DFT results

PET-MAD-S 1.6 (machine-learned potential) run on NaCaClBr2 [Cmcm] finished: volume = 28 A^3/atom
r²SCAN run on CaGa2Te4 [Cccm] finished: volume = 32 A^3/atom
GGA-PBEsol run on KTlAu2I4 [I222] finished: volume = 36 A^3/atom
WC run on Cs2NaNF6 [Fm-3m], at 3 GPa finished: volume = 15 A^3/atom
GGA-PBEsol run on Mg3Cd2ZnTe6 [P3m1] finished: volume = 33 A^3/atom
PET-MAD-S 1.6 (machine-learned potential) run on wurtzite HgSe [P63mc] finished: volume = 30 A^3/atom; vs observed: HgSe (F-43m): volume = 27.98 Å³/atom (diffraction)
MACE-MPA-0 (machine-learned potential) run on BaY2FeO6 [R-3] finished: volume = 16 A^3/atom
HSE06 run on Lu3O [P6_3/mcm], -1.6% equibiaxial strain in (10-10) finished: volume = 22 A^3/atom
BEEF-vdW run on RuRhCo2Al4 [I4/mmm] finished: volume = 13 A^3/atom
r²SCAN run on Zr2CoNiSi2 [C2/m], uniaxial strain ε = +1.5% along [100] finished: volume = 15 A^3/atom
GGA-PBEsol run on Cd3Dy [I4/mmm], uniaxial strain ε = +1.2% along [110] finished: volume = 22 A^3/atom
r²SCAN run on CdAuP [P6_3/mmc] finished: volume = 20 A^3/atom
HSE06+D3(BJ) run on Bi2SbGaS6 [R3m], at 6 gigapascals finished: volume = 20 A^3/atom
GGA-PBEsol run on PdAu3Ga6 [P3m1] finished: volume = 18 A^3/atom
GGA-PBEsol run on Au9In4 [P-43m], +3% equibiaxial strain in (001) finished: volume = 19 A^3/atom; vs observed: unstrained Au9In4 (P-43m): volume = 18.34 Å³/atom (diffraction)
r²SCAN run on Hf3Ta3Si4 [Amm2] finished: volume = 17 A^3/atom
PBEsol+D3 run on ordered LiBr0.5I0.5 [P4/mmm] finished: volume = 22 A^3/atom
GGA-PBEsol run on BaSrIn2Al2Te8 [P422] finished: volume = 35 A^3/atom
PET-MAD-S 1.6+D3(BJ) (machine-learned potential) run on Hg2Zn5S7 [I-4m2], -1% biaxial strain in the (001) plane finished: volume = 21 A^3/atom
r²SCAN run on Ba2CoNbO6 [Fm-3m] finished: volume = 13 A^3/atom
HSE06 run on YAl5B2N8 [P3m1] finished: volume = 10 A^3/atom
PET-OMat-S (machine-learned potential) run on Pt4NiCu5 [P4/mmm] finished: volume = 13 A^3/atom
GGA-PBEsol run on BaMgAg2V2O8 [P-3], uniaxial strain ε = +1.6% along [0001] finished: volume = 13 A^3/atom
LDA run on Li4PtO4 [I4/m] (remark: doubtful: it relaxed to a cell whose proportions differ from the given one's by over 8%) finished: volume = 9 A^3/atom
MACE-MPA-0 (machine-learned potential) run on CoNi3Cu3 [I4mm] finished: volume = 11 A^3/atom
vdW-DF run on MgTaRu2 [P4/mmm] finished: volume = 16 A^3/atom
HSE06 run on Mg2MoN3 [C2/c] finished: volume = 12 A^3/atom
GGA-PBEsol run on Ag2ZnSiSSe3 [P1] finished: volume = 22 A^3/atom
LDA run on La2Te2HF [P-6m2] finished: volume = 22 A^3/atom
GGA-PBEsol run on Pb4Sn4SeTe7 [R3m] finished: volume = 32 A^3/atom
SOGGA11 run on BaZnPb2 [I4/mmm], uniaxial strain ε = +1.5% along [110] finished: volume = 31 A^3/atom
PET-OMat-S (machine-learned potential) run on YPdGeSi [Cmcm] finished: volume = 19 A^3/atom